CuAl2-type BFe2 by GGA-PBEsol → formation energy -0.36 eV/atom [observed: formation enthalpy = -71.2 kJ/mol (tetragonal)]
Cd3S2Se(100) surface [Imm2], d_slab = 8.4 Å by HSE → calculated minimum direct band gap 2.547 eV
GaAlN2 [C222], Ge substituting for Al, under -0.5% of biaxial strain in the (110) plane ({100} on the underlying cubic axes), 1 in 8 by GGA-PBE → energy of substitution 4.20 eV
B4CoCr4Fe [P4/m] by GGA-PBE → volumetric mass density 6.936 g/cm^3, average nearest-neighbour interatomic distance 2.025 angstrom, unit-cell parameter a 5.427 angstrom, lattice parameter c 2.975 angstrom, Cr–neighbour distance averaged over the 6 closest atoms 2.191 angstrom
HfTiBN [R3m], C substituting for N, 14.3% C by GGA-PBEsol → unit-cell parameter a 3.161 angstrom, lattice parameter c 15.84 angstrom, average nearest-neighbor distance at the 6-coordinate dopant site 2.226 angstrom, per-atom volume change ΔV/V0 0.444 %
Cl4H2Mg3, film with its surfaces parallel to the (100) planes, ~7 Å thick, indexed on the ordered crystal's axes, outermost Cl replaced by I by PBE+D3(BJ) → valence band maximum below the vacuum level 5.67 eV
LaPt2GeSi [P4/nmm] by GGA-PBE → electronic DOS in a window of about ±0.2 eV centered on the Fermi energy 0.549 states/eV per atom
GaIn2N3(100) surface [Cmc21], d_slab = 5.2 Å by HSE06@PBE → valence band maximum below the vacuum level 5.74 eV
Pb2SeTe(010) surface [Pmc21], d_slab = 22.6 Å by GGA-PBE (remark: doubtful: the gap is so narrow that the bands may be crossed or inverted) → calculated band gap Eg 0.11 eV [observed: bulk PbSe0.5Te0.5 (alloy, Fm-3m): band gap = 0.3 eV (300 K, optical gap)]
Ca2SbCl [P3m1], (11-20) surface, 9.2 Å film by HSE06@PBE → valence band maximum below the vacuum level 4.37 eV
AlGa2InSb4 [Cm] by PBE+D3 (remark: doubtful: it includes the strain energy of another functional's geometry) → formation energy -0.15 eV/atom
GeInMoS8Y [I-4m2] by GGA-PBEsol → mean atomic volume 23.9 Å3/atom